HSE06 predicts that AlB₃Sb₃As (space group Pm, monoclinic) (remark: doubtful: it includes the strain energy of another functional's geometry) has a formation energy of 0.27 eV/atom.
B1WC predicts that Cs2LiBiCl6 (space group Fm-3m) has a lowest q = 0 optical phonon frequency ν_opt (minus sign if imaginary) of 26.07 cm⁻¹.
PBEsol gives trigonal BaSi2 (space group P-3m1) an elastic constant C33 of 81.11 GPa, an elastic constant C44 of 54.65 GPa, a ν (Hill average) of 0.205, an aggregate compressional wave velocity VP of 5.096 km s⁻¹, a transverse wave speed cT in a polycrystalline solid of 3.104 km s⁻¹ and an elastic Debye temperature θD of 351.7 K. Experimentally, BaSi2 (Pnma) has a longitudinal speed of sound of 4.1 km/s (measured sound velocity) and a Debye temperature of 260 K.
QSGW gives CdZn₂Se₃ (space group P3m1, trigonal) (at 3 GPa) a calculated band-gap energy of 2.59 eV.
HSE12s gives Zr₂VAl₃ (space group R3̄m, rhombohedral) (-2.4% axial strain in the [0001] direction) (remark: doubtful) an elastic strain energy of 7.405 meV/atom and an applied uniaxial stress (σ > 0 for tension) of -5.664 GPa.
vdW-DF3-opt2 gives GaB₂P₃ (space group P3m1, trigonal) a formation energy of -0.20 eV/atom.
LDA (VWN) predicts that Sc₅Ga₃N₈ (space group Pmmm, orthorhombic) has a calculated minimum direct energy gap of 0.569 eV.
PET-OMAD-S (machine-learned potential) predicts that RhGe₂ (space group I4/mcm, tetragonal) has a lowest q = 0 optical phonon frequency ν_opt (minus sign if imaginary) of 72.77 cm⁻¹.
BLYP gives polar orthorhombic ZrO₂ (applied [001]–[010] shear of +1.2%) an elastic strain energy of 0.393 meV/atom and a shear stress τ of 0.872 GPa.
r2SCAN+SOC gives Zr₂VCN (space group C2, monoclinic) a DOS near EF (about ±0.2 eV) of 0.423 states/eV per atom.
PET-MAD-S 1.6 (machine-learned potential) predicts that MgAuZn₂ (space group I4/mmm, tetragonal) has a lowest q = 0 optical phonon frequency ν_opt (minus sign if imaginary) of 102.2 cm⁻¹.
PET-MAD-S 1.6 (machine-learned potential) gives CdPtSn (space group F4̄3m, cubic) a mean atomic volume of 21.7 Å³ per atom.
PET-OMat-S (machine-learned potential) gives WPtAg (space group P4/nmm) a lowest q = 0 optical phonon frequency ν_opt (minus sign if imaginary) of 38.16 cm⁻¹.
PET-OMat-S+D3(BJ) (machine-learned potential) gives Cd₄S₂SeTe (space group Amm2, orthorhombic) a lowest q = 0 optical phonon frequency ν_opt (minus sign if imaginary) of 24.75 cm⁻¹.
r2SCAN+D3(BJ)-ATM gives BaSrZr₂O₆ (space group I4̄2m, tetragonal) a formation energy of -3.63 eV/atom.
HSE06 predicts that HfAg₂ (space group P4/nmm, tetragonal) (at 7.5 GPa) has a calculated band-gap energy of 0.00 eV.